Computed values

With DFT (PBEsol), we obtain for tetragonal CoNi(110) surface (P4/mmm, no. 123) (5.2 Å film) a workfunction of 4.96 eV.
With DFT (PBE), we obtain for orthorhombic Ti3O5(001) surface (Cmcm, no. 63) (14.9 Å film) a workfunction of 3.00 eV.
With DFT (PBEsol), we obtain for the (100) surface of NaMnSb (P4/nmm) (8.7 Å film) (remark: not the ground state) a workfunction of 3.38 eV.
Calculations on a slab cut parallel to the (110) plane of CuAl (about 10 Å thick, with Sn for the outermost Al) with PBE+D3 yield a workfunction of 3.97 eV.
Calculations on a slab cut parallel to the (001) plane of MnB (about 8 Å thick, with Co for the outermost Mn) with DFT (PBE) yield a workfunction of 4.98 eV.
With RPBE, we obtain for hexagonal Li2MgPb(0001) surface (P63/mmc, no. 194) (13.0 Å film) (remark: doubtful: the k-mesh, or the interpolation on it, may be too coarse) a workfunction of 2.79 eV.
Calculations on a two-dimensional structure of rhombohedral ScSbSe2Te (R3m, no. 160) (2 layers) with DFT (LDA) (remark: doubtful) yield a workfunction of 5.76 eV.
With DFT (r2SCAN), we obtain for the (11-20) surface of NiCu3 (R-3m) (5.0 Å film) a workfunction of 4.33 eV.
Calculations on hexagonal Ir2GaPb(11-20) surface (P-6m2, no. 187) (3.9 Å film) with DFT (PBE) yield a workfunction of 4.29 eV.
Calculations on monoclinic IrTe2(100) surface (C2/m, no. 12) (10.1 Å film) with DFT (PBE) yield a workfunction of 4.72 eV. In the lab, IrTe2 (P-3m1) shows a work function of 5.3 eV (single crystal, (001) face, 298 K, photoemission secondary-electron edge).
Calculations on Te_Bi[0] in a sheet of Bi2Te2S (35-atom cell) with DFT (PBE) (remark: doubtful) yield a workfunction of 4.07 eV.
With DFT (PBE), we obtain for B1 HfC(110) surface (9.7 Å film) a workfunction of 3.47 eV. When HfC (Fm-3m) is measured, the work function is 3.47 eV (298 K).
With DFT (r2SCAN), we obtain for tetragonal LaIrGe3(100) surface (I4mm, no. 107) (4.4 Å film) a workfunction of 4.28 eV.
Calculations on trigonal Cu2ZrP2(0001) surface (P-3m1, no. 164) (12.2 Å film) with DFT (PBEsol) yield a workfunction of 4.65 eV.
Calculations on orthorhombic Mn2InB2(100) surface (Cmmm, no. 65) (4.3 Å film) with DFT (PBE) (remark: doubtful) yield a workfunction of 4.41 eV.
With DFT (PBE), we obtain for α-ZrSi(010) surface (5.7 Å film) a workfunction of 3.74 eV.
With DFT (PBE), we obtain for hexagonal SrPtAs(11-20) surface (P63/mmc, no. 194) (10.7 Å film) a workfunction of 3.70 eV.
With DFT (PBE), we obtain for rhombohedral Sn4As3(10-11) surface (R-3m, no. 166) (7.0 Å film) a workfunction of 4.40 eV.
Calculations on V_Bi[0] in a sheet of ordered BiSbSe0.5Te2.5 (20-atom cell) with r²SCAN+rVV10 (remark: doubtful) yield a workfunction of 5.41 eV.
Calculations on tetragonal InBi(100) surface (P4/nmm, no. 129) (12.4 Å film) with DFT (PBE) yield a workfunction of 4.00 eV.
Calculations on the (11-20) surface of ZrTaC2 (R-3m) (4.8 Å film) with DFT (LDA) yield a workfunction of 3.71 eV.
Calculations on trigonal AuCoAs2(11-20) surface (P-3m1, no. 164) (5.8 Å film) with DFT (PBE) yield a workfunction of 4.91 eV.
Calculations on a two-dimensional structure of ordered FeSe0.25S0.75 with DFT (PBE) (remark: doubtful) yield a workfunction of 4.51 eV.
With DFT (PBE), we obtain for trigonal WAlN2(11-20) surface (P3m1, no. 156) (8.9 Å film) a workfunction of 3.51 eV.